GGA-PBE gives a substitutional Se impurity at the As site (SeAs) in In₄Sb₃As in P4̄3m, No. 215 (on 1 of 4 sublattice sites) a cell length a of 6.551 Å, an average bond length at the dopant site (4 nearest neighbors) of 2.860 Å and a relative variation of the volume per atom of 1.059 %. GGA-PBEsol gives TaNbCN in P3m1, No. 156 a cell length a of 3.090 Å and a length of lattice vector c of 10.59 Å. GGA-PBEsol predicts that a substitutional N impurity at the O site (NO) (site 2 of 2) in CdZnSiO₄ in I2₁2₁2₁, No. 24 (on 1 of 16 sublattice sites) has a cell length a of 6.696 Å, a b-axis length of 7.114 Å, a length of lattice vector c of 7.405 Å, a mean distance between the dopant and the closest atom of 1.742 Å and a relative variation of the volume per atom of 0.821 %. GGA-PBE gives In₄Al₄P₄Sb₃As in R3m, No. 160 a cell length a of 8.540 Å and a length of lattice vector c of 20.78 Å. r²SCAN predicts that a substitutional Ge impurity at the Ni site (GeNi) in PtNiCuAl₃ in R3m, No. 160 (on 1 of 4 sublattice sites) has a cell length a of 4.059 Å, a length of lattice vector c of 20.13 Å, an average bond length at the dopant site (10 nearest neighbors) of 2.745 Å and a relative variation of the volume per atom of 1.135 %. GGA-PBEsol gives HfZrN₂ in P4/mmm, No. 123 a cell length a of 3.200 Å, a length of lattice vector c of 4.522 Å, a crystal density of 10.68 g cm⁻³, a mean nearest-neighbour distance of 2.261 Å and a separation of the closest pair of atoms of 2.261 Å. GGA-PBEsol gives a substitutional B impurity at the C site (BC) in otavite (cadmium carbonate) (25% B-doped) a cell length a of 4.960 Å, a length of lattice vector c of 16.20 Å, an average bond length at the dopant site (3 nearest neighbors) of 1.368 Å and a relative variation of the volume per atom of 0.110 %. GGA-PBEsol predicts that a (100)-oriented film of MgAg₃ (ca. 8 Å thick) has a cell length a of 4.068 Å, a b-axis length of 8.195 Å, a mean nearest-neighbour distance of 2.841 Å and an out-of-plane distance between the outermost atoms of 6.142 Å. GGA-PBEsol gives Hg₄S₃Te in P4̄m2, No. 115 a cell length a of 4.291 Å and a length of lattice vector c of 12.01 Å. GGA-PBEsol gives a substitutional Sb impurity at the Si site (SbSi) (site 1 of 2) in SnSiC₂ in P3m1, No. 156 (on 1 of 8 sublattice sites) a cell length a of 3.358 Å, a length of lattice vector c of 10.96 Å, an average bond length at the dopant site (4 nearest neighbors) of 2.168 Å and a relative variation of the volume per atom of 2.404 %. GGA-PBEsol gives MoIr in P-6m2 a cell length a of 2.751 Å and a length of lattice vector c of 4.441 Å. PBE+D3(BJ) predicts that a substitutional As impurity at the Se site (AsSe) in ZrSSe in P3m1, No. 156 (on 1 of 9 sublattice sites) has a cell length a of 3.677 Å, a length of lattice vector c of 5.832 Å, an average bond length at the dopant site (3 nearest neighbors) of 2.695 Å and a relative variation of the volume per atom of -1.447 %. GGA-PBEsol predicts that a substitutional Cd impurity at the Mg site (CdMg) in Mg₃NH₃ in Pm3̄m, No. 221 (on 1 of 12 sublattice sites) has a cell length a of 4.220 Å, an average bond length at the dopant site (6 nearest neighbors) of 2.178 Å and a relative variation of the volume per atom of 2.195 %. GGA-PBEsol gives Ca₂CuAl₇ in Cmm2, No. 35 a cell length a of 5.866 Å, a b-axis length of 17.55 Å and a length of lattice vector c of 11.36 Å. GGA-PBE gives a substitutional Si impurity at the As site (SiAs) in GaAlAsSb in P3m1, No. 156 (25% Si-doped) a cell length a of 4.174 Å, a length of lattice vector c of 7.029 Å, an average bond length at the dopant site (4 nearest neighbors) of 2.446 Å and a relative variation of the volume per atom of -0.648 %. r²SCAN gives a substitutional Hf impurity at the Ti site (HfTi) (site 1 of 2) in Ti₂TaNbRu₄ in P4/mmm, No. 123 (12.5% Hf-doped) a cell length a of 4.418 Å, a length of lattice vector c of 6.261 Å, an average bond length at the dopant site (8 nearest neighbors) of 2.739 Å and a relative variation of the volume per atom of 0.933 %. GGA-PBEsol predicts that a two-dimensional (2D) nanosheet of GaS (gallium(II) sulfide) has a cell length a of 3.584 Å, a mean nearest-neighbour distance of 2.346 Å, an out-of-plane distance between the outermost atoms of 4.655 Å and an average bond length from S to its 3 closest atoms of 2.346 Å. GGA-PBEsol gives InAlP₂ in P3m1, No. 156 a cell length a of 3.999 Å and a length of lattice vector c of 6.585 Å. GGA-PBEsol gives TiRuO₄ in Cmmm, No. 65 a cell length a of 6.475 Å, a b-axis length of 6.580 Å, a length of lattice vector c of 2.942 Å, a crystal density of 5.641 g cm⁻³, a mean nearest-neighbour distance of 1.954 Å and a separation of the closest pair of atoms of 1.941 Å. GGA-PBEsol predicts that CdTe (cadmium telluride) (remark: doubtful) has a cell length a of 6.493 Å. Experimentally, it has a = 6.482 Å (zinc blende). GGA-PBEsol predicts that a substitutional Pb impurity at the Sc site (PbSc) in a sheet of GeSc₂Te₄ (on 1 of 8 sublattice sites) has a cell length a of 4.136 Å, an out-of-plane distance between the outermost atoms of 10.39 Å, an average bond length at the dopant site (6 nearest neighbors) of 3.157 Å and a per-atom area change ΔA/A0 of 1.327 %. rev-vdW-DF2 predicts that Cr₂Cl₃Br₃ in R3, No. 146 has a cell length a of 6.151 Å, a length of lattice vector c of 17.66 Å, a crystal density of 3.875 g cm⁻³, a mean nearest-neighbour distance of 2.408 Å and a mean interlayer d-spacing of 5.887 Å. r²SCAN gives a substitutional O impurity at the N site (ON) (site 3 of 3) in HfNb₅N₆ in P6̄m2, No. 187 (5.56% O-doped) a cell length a of 2.988 Å, a length of lattice vector c of 16.76 Å, an average bond length at the dopant site (6 nearest neighbors) of 2.259 Å and a relative variation of the volume per atom of 0.166 %. GGA-PBE predicts that a substitutional As impurity at the Si site (AsSi) (site 3 of 6) in TaMoPt₄Si₆ in Pm, No. 6 (on 1 of 12 sublattice sites) has a cell length a of 5.546 Å, a b-axis length of 3.581 Å, a length of lattice vector c of 9.294 Å, an average bond length at the dopant site (8 nearest neighbors) of 2.676 Å and a relative variation of the volume per atom of 1.017 %.